DFT results

formula & symmetry & case & method & remark & result & lab value \\
\hline
(001) B20 NiSi surface & No. 198 & 6.7 Å thick layer & GGA-PBEsol & - & work function Φ 4.68 eV & NiSi (Pnma): work function 4.82 eV \\
trigonal ordered GaTe$_{0.25}$Se$_{0.75}$ & No. 156 & - & PBE+D3(BJ) & - & bulk modulus 30 GPa & - \\
(110) cubic Sr$_2$HfSiO$_6$ surface & No. 225 & 8.2 Å thick layer & r²SCAN & - & average nearest-neighbour interatomic distance 1.953 angstrom; slab thickness between the outermost nuclei 7.952 angstrom; shortest nearest-neighbor distance 1.629 angstrom & - \\
(110) chalcopyrite BeSiAs$_2$ surface & - & 11.3 Å thick layer & LAK & - & conduction band minimum below the vacuum level 4.63 eV & - \\
In5GaSe3Te2S & - & sheet & GLLB-SC & - & computed E$_g$ 2.90 eV & - \\
2H-WTe2 & P63/mmc & sheet, 4 layers & r²SCAN & - & E$_{vac}$ − E$_{VBM}$ 4.73 eV & - \\
trigonal ordered Mg$_{0.75}$Cd$_{0.25}$O & No. 156 & - & GGA-PBEsol & - & m$_e$* 0.31 m_e & - \\
VTaO4 & Cmmm & (100) surface, 13.1 Å film & PET-OMat-S (machine-learned potential) & - & specific surface energy 1.35 J m⁻² & - \\
(001) pyrite-type RuS$_2$ surface & No. 205 & 11.2 Å thick layer & GGA-PBEsol & - & specific surface energy 1.40 J m⁻² & - \\
Cd2SeTe & R3m & Br substituting for Se, 1 in 7 & r²SCAN & - & a 4.542 angstrom; unit-cell edge length c 22.00 angstrom; mean dopant-site bond length (CN = 4) 2.965 angstrom; atomic volume change ΔΩ/Ω$_0$ 2.347 % & - \\
NiFe & R-3m & neutral Fe vacancy, 32-atom cell & GGA-PBEsol & - & mean outward relaxation of the nearest neighbours around the defect -0.037 angstrom; max. displacement of host atoms 0.050 angstrom & - \\
orthorhombic ScHO$_2$ & No. 36 & atomically thin sheet, layer number N = 1 & vdW-DF-cx & - & energy of cleavage 1.01 J m⁻² & - \\
TaNb3P4 & C2 & - & PET-MAD-S 1.6 (machine-learned potential) & - & G$_{VRH}$ 97.82 GPa; isotropic Young's modulus in the Voigt–Reuss–Hill (VRH) scheme 246.2 GPa; largest normal-mode wavenumber at the simulation cell's Brillouin-zone center 373.4 1/cm; mixing energy relative to NbP and TaP in the I41md structure -0.965 meV/atom; polycrystalline Poisson's ratio ν (Hill average) 0.259; v$_L$ (polycrystal) 6.284 km s⁻¹ & - \\
orthorhombic ordered Ge$_{0.5}$Si$_{0.5}$O$_2$ & No. 65 & B$_{Si}$ center, on 1 of 4 sublattice sites & DFT-LDA & - & computed widest DOS gap near the Fermi level E$_F$ 2.760 eV; computed energy of the lowest unoccupied state relative to the highest occupied state 0.000 eV & - \\
L12 Ni3Pt & Pm-3m & (111) surface, 4.2 Å film & GGA-PBEsol & - & average nearest-neighbour interatomic distance 2.476 angstrom; slab thickness between the outermost nuclei 2.072 angstrom; shortest nearest-neighbor distance 2.458 angstrom & - \\
In2GaS4 & P3m1 & neutral S vacancy (next to 3 In), 28-atom cell, from the pure elements & PBE+D3(BJ) & - & formation energy E$_f$ 0.36 eV & - \\
hexagonal InTe & No. 187 & atomically thin sheet, layer number N = 1 & optB86b-vdW & - & E$_{vac}$ − E$_{VBM}$ 5.62 eV & - \\
alpha-Cs3Sb2Cl9 & P321 & - & HSE & - & computed widest DOS gap near the Fermi level E$_F$ 2.869 eV; computed energy of the lowest unoccupied state relative to the highest occupied state 2.869 eV & optical gap 2.86 eV (single crystal, 295 K, UV-vis absorption edge) \\
rhombohedral Mg$_3$Al$_2$O$_6$ & No. 160 & - & PBE0 & - & computed widest DOS gap near the Fermi level E$_F$ 6.057 eV; computed energy of the lowest unoccupied state relative to the highest occupied state 6.057 eV & - \\
gamma-TiCu & P4/nmm & (100) surface, 9.4 Å film & r²SCAN & doubtful: it includes the strain energy of another functional's geometry & specific surface energy 2.25 J m⁻² & - \\
tetragonal WReO$_6$ & No. 123 & neutral V$_{Re}$ center, 32-atom simulation cell, with respect to the elemental phases & GGA-PBE & doubtful: it includes the strain energy of another functional's geometry & formation energy E$_f$ 12.93 eV & - \\
orthorhombic BC$_2$As & No. 25 & at a (100) biaxial strain of +1% & GGA-PBE & - & average DOS within approximately ±0.4 eV of the Fermi level 0.028 states/eV per atom & - \\
trigonal HfZr$_2$N$_3$ & No. 164 & C$_{N}$ center (next to 6 Zr), x_C = 8.33% & r²SCAN & - & average DOS within approximately ±0.4 eV of the Fermi level 0.290 states/eV per atom & - \\
Cu3SbSe4 & I-42m & W substituting for Sb, 1 in 4 & r²SCAN & - & a 5.653 angstrom; unit-cell edge length c 11.20 angstrom; mean dopant-site bond length (CN = 4) 2.375 angstrom; atomic volume change ΔΩ/Ω$_0$ -1.171 % & - \\
rhombohedral ordered InSe$_{0.5}$S$_{0.5}$ & No. 160 & - & PBE+D3 & doubtful: it includes the strain energy of another functional's geometry & E$_f$ -0.57 eV atom⁻¹ & - \\
triclinic SnSiGe$_2$O$_8$ & No. 2 & - & GGA-PBEsol & doubtful: it includes the strain energy of another functional's geometry & E$_f$ -1.95 eV atom⁻¹ & - \\
epsilon-GaTe & P-6m2 & sheet, 1 layer & DFT-LDA & - & conduction band minimum below the vacuum level 3.85 eV & - \\
hexagonal Hf$_2$Zr$_3$Pb & No. 187 & - & GGA-PBE & - & average DOS within approximately ±0.4 eV of the Fermi level 0.875 states/eV per atom & - \\
(11$\bar{2}$0) hexagonal HfSe surface & No. 187 & 8.7 Å thick layer & r²SCAN & - & work function Φ 3.53 eV & - \\
trigonal Cd$_5$HgSTe$_5$ & No. 156 & Sb$_{Te}$ center (site 5 of 5), on 1 of 15 sublattice sites & HSE03 & doubtful: the step to a band edge, which was taken from another method's bands, may not hold here & computed energy of the lowest unoccupied state relative to the highest occupied state 0.000 eV & - \\
trigonal ZrCr$_3$Al$_2$C$_2$ & No. 156 & substitutional vanadium on the Cr site (site 1 of 3), on 1 of 12 sublattice sites & GGA-PBEsol & doubtful & average DOS within approximately ±0.4 eV of the Fermi level 0.681 states/eV per atom; total spin magnetic moment of the cell 2.742 μ_B; largest local spin magnetic moment μ$_{spin}$ 0.651 μ_B & - \\
Na2S & Fm-3m & (110) surface, 20.3 Å film & DFT-LDA & - & average nearest-neighbour interatomic distance 2.737 angstrom; slab thickness between the outermost nuclei 17.98 angstrom; shortest nearest-neighbor distance 2.692 angstrom & - \\